With DFT-PBEsol, we obtain for Ba1 Ga1 In1 Te4 (P-42m) (remark: without LO-TO splitting) a highest phonon wavenumber at q = 0 (without LO–TO splitting) of 211 cm-1. In experiments on ZnS (F-43m), the highest zone-centre phonon is 277 cm⁻¹ (Raman scattering at room temperature). Calculations on 10H-ZnS (P6_3mc) with DFT-PBEsol (remark: without LO-TO splitting) yield a highest phonon wavenumber at q = 0 (without LO–TO splitting) of 339 cm-1. Calculations on cubic TiAl3 (biaxial ε∥ = -0.5%, (001) plane) with EAM (force field) (remark: without LO-TO splitting) yield a highest phonon wavenumber at q = 0 (without LO–TO splitting) of 396 cm-1. With GFN1-xTB (tight binding), we obtain for Ru (uniaxial [11-20] strain of -3%) (remark: without LO-TO splitting) a highest phonon wavenumber at q = 0 (without LO–TO splitting) of 195 cm-1. With DFT-HSE06, we obtain for CaAgP (P63/mmc) (remark: without LO-TO splitting) a highest phonon wavenumber at q = 0 (without LO–TO splitting) of 264 cm-1. Calculations on WAlO4 (C2/m) (-2% biaxial strain in the (001) plane) with PET-OMAD-S+D3(BJ) (machine-learned potential) (remark: without LO-TO splitting) yield a highest phonon wavenumber at q = 0 (without LO–TO splitting) of 896 cm-1. Calculations on SrH2PbO2BrCl (Cm) with DFT-PBEsol (remark: without LO-TO splitting) yield a highest phonon wavenumber at q = 0 (without LO–TO splitting) of 3615 cm-1. With DFT-r2SCAN, we obtain for MoSi2-type Cr2Al (biaxial ε∥ = -0.8%, (110) plane) (remark: without LO-TO splitting) a highest phonon wavenumber at q = 0 (without LO–TO splitting) of 407 cm-1. With PET-OMAD-S (machine-learned potential), we obtain for Mo3AlGa2Sb3 (Fmm2) (-0.8% biaxial strain in the (100) plane) (remark: without LO-TO splitting) a highest phonon wavenumber at q = 0 (without LO–TO splitting) of 330 cm-1. With DFT-r2SCAN, we obtain for Ta2CrFe (Fm-3m) (+3% biaxial strain in the (001) plane, other dimensions held) (remark: without LO-TO splitting) a highest phonon wavenumber at q = 0 (without LO–TO splitting) of 291 cm-1. With r²SCAN+D3(BJ), we obtain for Ag2 Cu1 P1 S4 (I-4) (remark: without LO-TO splitting) a highest phonon wavenumber at q = 0 (without LO–TO splitting) of 490 cm-1. Calculations on MgCdHgS3 (Imm2) with PET-MAD-S 1.6 (machine-learned potential) (remark: without LO-TO splitting) yield a highest phonon wavenumber at q = 0 (without LO–TO splitting) of 350 cm-1. With DFT-HSE06, we obtain for ZnGaAlS2O2 (C2) (remark: without LO-TO splitting) a highest phonon wavenumber at q = 0 (without LO–TO splitting) of 709 cm-1. Calculations on Cu2 Sr1 Te2 (I4/mmm) (uniaxial [100] strain of -2.4%) with PET-MAD-S 1.6+D3(BJ) (machine-learned potential) (remark: without LO-TO splitting) yield a highest phonon wavenumber at q = 0 (without LO–TO splitting) of 156 cm-1. With DFT-r2SCAN, we obtain for Hf1 O4 Zr1 (Cmmm) (biaxial ε∥ = +0.5%, (100) plane) (remark: without LO-TO splitting) a highest phonon wavenumber at q = 0 (without LO–TO splitting) of 788 cm-1. Calculations on Ti5 W4 (P-3m1) with DFT-PBEsol (remark: without LO-TO splitting) yield a highest phonon wavenumber at q = 0 (without LO–TO splitting) of 255 cm-1. With MACE-MPA-0 (machine-learned potential), we obtain for As1 Ba1 I1 Sr1 (R3m) (remark: without LO-TO splitting) a highest phonon wavenumber at q = 0 (without LO–TO splitting) of 136 cm-1. Calculations on Bi1 In1 O2 Y6 (Fm-3m) (uniaxial [110] strain of +1%) with DFT-HSE06 (remark: without LO-TO splitting) yield a highest phonon wavenumber at q = 0 (without LO–TO splitting) of 364 cm-1. Calculations on Ca2PdCu (Fm-3m) with DFT-PBEsol (remark: without LO-TO splitting) yield a highest phonon wavenumber at q = 0 (without LO–TO splitting) of 216 cm-1. Calculations on Cu3 Ni2 (C2/m) with DFT-HSE06 (remark: without LO-TO splitting) yield a highest phonon wavenumber at q = 0 (without LO–TO splitting) of 258 cm-1. With HSE03, we obtain for TiSi2-type TiGe2 (biaxial ε∥ = -1%, (001) plane) (remark: without LO-TO splitting) a highest phonon wavenumber at q = 0 (without LO–TO splitting) of 319 cm-1. With rVV10, we obtain for S4 Te1 Zr1 (P2/m) (remark: without LO-TO splitting) a highest phonon wavenumber at q = 0 (without LO–TO splitting) of 302 cm-1. With PBEsol+D3, we obtain for Au1 Br2 Cs3 (I4/mmm) (remark: without LO-TO splitting) a highest phonon wavenumber at q = 0 (without LO–TO splitting) of 89 cm-1. With PET-OMat-S (machine-learned potential), we obtain for C1 Si6 Sn1 (Pm) (biaxial ε∥ = -1.5%, (100) plane) (remark: without LO-TO splitting) a highest phonon wavenumber at q = 0 (without LO–TO splitting) of 722 cm-1. With DFT-r2SCAN, we obtain for Ni3 Sn1 (I4/mmm) (remark: without LO-TO splitting) a highest phonon wavenumber at q = 0 (without LO–TO splitting) of 260 cm-1. With rVV10, we obtain for Mg1 S4 W1 (C2/c) (remark: without LO-TO splitting) a highest phonon wavenumber at q = 0 (without LO–TO splitting) of 460 cm-1. Calculations on ScCuSe2 (P-421m) with DFT-HSE06 (remark: without LO-TO splitting) yield a highest phonon wavenumber at q = 0 (without LO–TO splitting) of 247 cm-1. With DFT (LDA), we obtain for CsCl-type LiPd (Pm-3m) (remark: without LO-TO splitting) a highest phonon wavenumber at q = 0 (without LO–TO splitting) of 410 cm-1. With DFT-HSE06, we obtain for Cu1 Mg3 Pt2 (Cmmm) (remark: without LO-TO splitting) a highest phonon wavenumber at q = 0 (without LO–TO splitting) of 315 cm-1. Calculations on Al1 Mo1 (Fd-3m) with DFT-PBEsol (remark: without LO-TO splitting) yield a highest phonon wavenumber at q = 0 (without LO–TO splitting) of 360 cm-1. Calculations on CuAu-ordered CuAlSe2 with r²SCAN+rVV10 (remark: without LO-TO splitting) yield a highest phonon wavenumber at q = 0 (without LO–TO splitting) of 377 cm-1. With DFT-PBEsol, we obtain for Co1 La1 P1 (I4_1md) (biaxial ε∥ = +1.6%, (001) plane) (remark: without LO-TO splitting) a highest phonon wavenumber at q = 0 (without LO–TO splitting) of 320 cm-1.